Compound, Symmetry, measured, Theory, Remark, Result
potassium aurate, "Pmmm, no. 47", -, rev-vdW-DF2, -, enthalpy of formation -0.9 eV atom⁻¹
neodymia, "P-3m1, no. 164", -, DFT (r2SCAN), 4f moments left out, magnetization M 0.0 μ_B/atom
Cu3Zn(OH)6Cl2, R-3m, "volume = 10.49 Å³/atom (150 K, diffraction)", r2SCAN+rVV10, -, V/N 10 Å³/atom
FeMn2P, "I-4, no. 82", -, DFT (r2SCAN), -, magnetization M 0.5 μ_B/atom
PbMgSiO4, Cc, -, DFT-PBE, -, magnetization M 0.0 μ_B/atom
Cu2YLaTe4, "C2/m, no. 12", -, DFT-PBEsol, -, theoretical Eg 0.0 eV
Ce2Co3Si, R-3m, -, DFT-PBE, -, shear modulus G 24 GPa; Young's modulus E 67 GPa
trigonal GST124, -, -, r2SCAN+rVV10, -, magnetization M 0.0 μ_B/atom